Simulation summary

Task: estimate the PET-OMat-S (machine-learned potential) result for TaWCN [P-6].
Answer: polycrystalline shear modulus in the Voigt-Reuss-Hill approximation 147.9 GPa, polycrystalline Young's modulus (Hill) 382.7 GPa, elastic modulus C11 477.2 GPa, elastic modulus C12 253.9 GPa, elastic modulus C13 168.3 GPa and elastic modulus C33 657.3 GPa

Q: What does PET-OMAD-S+D3(BJ) (machine-learned potential) give for BiSbSe3 [R3m, no. 160]?
A: The polycrystalline shear modulus in the Voigt-Reuss-Hill approximation is 24.65 GPa, the polycrystalline Young's modulus (Hill) is 63.40 GPa, the elastic modulus C11 is 81.52 GPa, the elastic modulus C12 is 27.41 GPa, the elastic modulus C13 is 39.28 GPa and the elastic modulus C33 is 69.58 GPa.

Q: What does PET-OMat-S (machine-learned potential) give for ZrMoN2 [P4/mmm]?
A: The polycrystalline shear modulus in the Voigt-Reuss-Hill approximation is 91.02 GPa, the polycrystalline Young's modulus (Hill) is 245.6 GPa, the elastic modulus C11 is 409.2 GPa, the elastic modulus C12 is 288.2 GPa, the elastic modulus C13 is 132.2 GPa and the elastic modulus C33 is 520.4 GPa.

Task: estimate the Stillinger-Weber (force field) result for Hg3Zn3S5Se [P3m1].
Answer: polycrystalline shear modulus in the Voigt-Reuss-Hill approximation 27.14 GPa, polycrystalline Young's modulus (Hill) 73.15 GPa, elastic modulus C11 117.6 GPa, elastic modulus C12 61.57 GPa, elastic modulus C13 59.04 GPa and elastic modulus C33 126.1 GPa

Task: estimate the LDA result for hexagonal gallium mononitride.
Answer: polycrystalline shear modulus in the Voigt-Reuss-Hill approximation 111.4 GPa, polycrystalline Young's modulus (Hill) 281.6 GPa, elastic modulus C11 360.3 GPa, elastic modulus C12 135.4 GPa and elastic modulus C13 98.75 GPa
Experimentally, it has a shear modulus of 121 GPa (wurtzite, single crystal, indentation), a Young's modulus of 290 GPa, a C11 of 390 GPa (single crystal, 300 K), a C12 of 145 GPa (298 K) and a C13 of 106 GPa (wurtzite).

Task: estimate the MACE-MPA-0 (machine-learned potential) result for CoHf2PtSi4 [Pm, no. 6] (remark: doubtful: it relaxed to a cell whose proportions differ from the given one's by over 8%).
Answer: polycrystalline shear modulus in the Voigt-Reuss-Hill approximation 55.14 GPa, polycrystalline Young's modulus (Hill) 145.1 GPa, Hill-averaged Poisson ratio 0.316, isotropic aggregate VP 4.610 km/s, transverse elastic wave velocity in the polycrystal 2.392 km/s and Debye temperature from elastic constants 319.1 K

Task: estimate the CHGNet 0.3.0 (machine-learned potential) result for Ba2NiVO6 [P4/mmm].
Answer: polycrystalline shear modulus in the Voigt-Reuss-Hill approximation 50.54 GPa, polycrystalline Young's modulus (Hill) 132.8 GPa, elastic modulus C11 196.5 GPa, elastic modulus C12 109.8 GPa, elastic modulus C13 87.97 GPa and elastic modulus C33 136.9 GPa

Task: estimate the SevenNet-0 (machine-learned potential) result for Ba2O6PbTi [P4/mmm, no. 123].
Answer: polycrystalline shear modulus in the Voigt-Reuss-Hill approximation 75.74 GPa, polycrystalline Young's modulus (Hill) 187.2 GPa, elastic modulus C11 218.0 GPa, elastic modulus C12 65.17 GPa, elastic modulus C13 66.48 GPa and elastic modulus C33 232.4 GPa

Q: What does LDA give for TlBiS2 [P63/mmc]?
A: The polycrystalline shear modulus in the Voigt-Reuss-Hill approximation is 23.99 GPa, the polycrystalline Young's modulus (Hill) is 62.40 GPa, the elastic modulus C11 is 81.22 GPa, the elastic modulus C12 is 38.61 GPa, the elastic modulus C13 is 38.07 GPa and the elastic modulus C33 is 77.00 GPa.

Task: estimate the MACE-MPA-0 (machine-learned potential) result for AlGaIn2S6 [R3, no. 146].
Answer: polycrystalline shear modulus in the Voigt-Reuss-Hill approximation 16.89 GPa, polycrystalline Young's modulus (Hill) 46.96 GPa, elastic modulus C11 118.7 GPa, elastic modulus C12 71.25 GPa, elastic modulus C13 39.29 GPa and elastic modulus C33 111.4 GPa

Q: What does MACE-MPA-0 (machine-learned potential) give for BiSb (bismuth antimonide) [R3m, no. 160]?
A: The polycrystalline shear modulus in the Voigt-Reuss-Hill approximation is 12.38 GPa, the polycrystalline Young's modulus (Hill) is 33.00 GPa and the relative energy vs. the P21/m polymorph is -14.97 meV atom⁻¹.

Task: estimate the SevenNet-0 (machine-learned potential) result for Li3Y [Fm-3m, no. 225].
Answer: polycrystalline shear modulus in the Voigt-Reuss-Hill approximation 8.95 GPa, polycrystalline Young's modulus (Hill) 23.77 GPa, elastic modulus C11 31.38 GPa, elastic modulus C12 18.75 GPa, elastic modulus C44 11.31 GPa and Hill-averaged Poisson ratio 0.327

Task: estimate the MACE-MPA-0 (machine-learned potential) result for Na2ReMoO6 [R-3].
Answer: polycrystalline shear modulus in the Voigt-Reuss-Hill approximation 42.93 GPa, polycrystalline Young's modulus (Hill) 114.8 GPa, elastic modulus C11 202.6 GPa, elastic modulus C12 77.14 GPa, elastic modulus C13 83.09 GPa and elastic modulus C33 164.9 GPa

Q: What does GGA-PBEsol give for trigonal elemental selenium (remark: doubtful: it relaxed to a cell whose proportions differ from the given one's by over 8%)?
A: The polycrystalline shear modulus in the Voigt-Reuss-Hill approximation is 20.36 GPa, the polycrystalline Young's modulus (Hill) is 49.85 GPa, the elastic modulus C11 is 38.66 GPa, the elastic modulus C12 is 10.82 GPa and the elastic modulus C13 is 29.46 GPa.
Experiment gives Se (P3121) a shear modulus of 6.6 GPa (trigonal gray, polycrystal), a Young's modulus of 24 GPa, a C11 of 19.8 GPa (at room temperature, on a single crystal), a C12 of 6.6 GPa (single crystal) and a C13 of 26.2 GPa (hexagonal, single crystal, 300 K).

Task: estimate the PET-OMat-S (machine-learned potential) result for LaN (lanthanum mononitride) [Fm-3m, no. 225] (cell parameters taken from HoN).
Answer: polycrystalline shear modulus in the Voigt-Reuss-Hill approximation 69.62 GPa, polycrystalline Young's modulus (Hill) 193.0 GPa, elastic modulus C11 518.3 GPa, elastic modulus C12 165.5 GPa, elastic modulus C44 32.98 GPa and Hill-averaged Poisson ratio 0.386

Task: estimate the rSCAN result for wurtzite aluminium nitride.
Answer: polycrystalline shear modulus in the Voigt-Reuss-Hill approximation 134.8 GPa, polycrystalline Young's modulus (Hill) 334.2 GPa, elastic modulus C11 415.0 GPa, elastic modulus C12 140.9 GPa and elastic modulus C13 106.9 GPa
In the lab, it shows a shear modulus of 130 GPa (polycrystal, ultrasonic), a Young's modulus of 350 GPa (hexagonal, ceramic, approximate), a C11 of 411 GPa (wurtzite, single crystal, Brillouin scattering), a C12 of 149 GPa and a C13 of 101 GPa (wurtzite).

Q: What does rigid-ion Morse (force field) give for α-quartz silicon(IV) oxide?
A: The polycrystalline shear modulus in the Voigt-Reuss-Hill approximation is 40.80 GPa, the polycrystalline Young's modulus (Hill) is 90.16 GPa, the elastic modulus C11 is 86.70 GPa, the elastic modulus C12 is 8.78 GPa, the elastic modulus C13 is 11.76 GPa and the elastic modulus C33 is 106.3 GPa.
In experiments on it, the shear modulus is 29.47 GPa (quartz, single crystal, for shear mode of quartz microbalance plate, not isotropic average), the Young's modulus is 76 GPa (quartz, single crystal, whisker, tensile along whisker axis), the C11 is 86.8 GPa (α-quartz, single crystal, 293 K, ultrasonic), the C12 is 6.7 GPa (α-quartz, single crystal, approximately constant field), the C13 is 11.9 GPa (α quartz, single crystal) and the C33 is 107.7 GPa (α-quartz, single crystal).

Task: estimate the PET-OMat-S (machine-learned potential) result for Co2AgPd [P2/m].
Answer: polycrystalline shear modulus in the Voigt-Reuss-Hill approximation 57.62 GPa, polycrystalline Young's modulus (Hill) 152.9 GPa, Hill-averaged Poisson ratio 0.327, isotropic aggregate VP 4.751 km/s, transverse elastic wave velocity in the polycrystal 2.410 km/s and Debye temperature from elastic constants 334.5 K

Q: What does GGA-PBEsol give for HgTe (mercury(II) telluride) [F-43m, no. 216]?
A: The polycrystalline shear modulus in the Voigt-Reuss-Hill approximation is 14.27 GPa, the polycrystalline Young's modulus (Hill) is 38.44 GPa, the relative energy vs. the P3121 polymorph is -83.57 meV atom⁻¹, the Hill-averaged Poisson ratio is 0.347, the isotropic aggregate VP is 2.782 km/s and the transverse elastic wave velocity in the polycrystal is 1.346 km/s.
Measurements on it find a shear modulus of 14.7 GPa, a Young's modulus of 39.4 GPa (290 K, Hill average from single-crystal stiffnesses), a Poisson's ratio of 0.344 (isotropic average of measured elastic constants) and a longitudinal speed of sound of 2.76 km/s (298 K).

Q: What does GGA-PBEsol give for STeZn2 [P3m1, no. 156]?
A: The polycrystalline shear modulus in the Voigt-Reuss-Hill approximation is 26.88 GPa, the polycrystalline Young's modulus (Hill) is 70.15 GPa, the elastic modulus C11 is 96.81 GPa, the elastic modulus C12 is 42.71 GPa and the elastic modulus C13 is 34.75 GPa.

Task: estimate the PET-OMAD-S (machine-learned potential) result for MoPN3 [Amm2].
Answer: polycrystalline shear modulus in the Voigt-Reuss-Hill approximation 62.47 GPa, polycrystalline Young's modulus (Hill) 169.8 GPa, Hill-averaged Poisson ratio 0.359, isotropic aggregate VP 8.196 km/s, transverse elastic wave velocity in the polycrystal 3.842 km/s and Debye temperature from elastic constants 544.0 K

Q: What does MACE-MPA-0 (machine-learned potential) give for AgLiO6Ta2 [R3, no. 146]?
A: The polycrystalline shear modulus in the Voigt-Reuss-Hill approximation is 64.81 GPa, the polycrystalline Young's modulus (Hill) is 163.1 GPa, the elastic modulus C11 is 208.7 GPa, the elastic modulus C12 is 60.91 GPa, the elastic modulus C13 is 69.02 GPa and the elastic modulus C33 is 197.4 GPa.

Task: estimate the SevenNet-l3i5 (machine-learned potential) result for BiLi2NbO6 [P4/m, no. 83].
Answer: polycrystalline shear modulus in the Voigt-Reuss-Hill approximation 62.94 GPa, polycrystalline Young's modulus (Hill) 159.8 GPa, elastic modulus C11 174.7 GPa, elastic modulus C12 105.0 GPa, elastic modulus C13 36.68 GPa and elastic modulus C33 344.5 GPa

Q: What does PET-OMat-S (machine-learned potential) give for face-centered cubic titanium?
A: The polycrystalline shear modulus in the Voigt-Reuss-Hill approximation is 34.41 GPa, the polycrystalline Young's modulus (Hill) is 91.10 GPa, the relative energy vs. the P6/mmm polymorph is 51.78 meV atom⁻¹, the Hill-averaged Poisson ratio is 0.324, the isotropic aggregate VP is 5.350 km/s and the transverse elastic wave velocity in the polycrystal is 2.731 km/s.
Experimentally, Ti (P63/mmc) has a shear modulus of 44.8 GPa (polycrystal, 298 K), a Young's modulus of 107 GPa (>99% pure), a Poisson's ratio of 0.345 (polycrystal), a longitudinal speed of sound of 6130 m/s (293 K) and a transverse speed of sound of 3.12 km/s.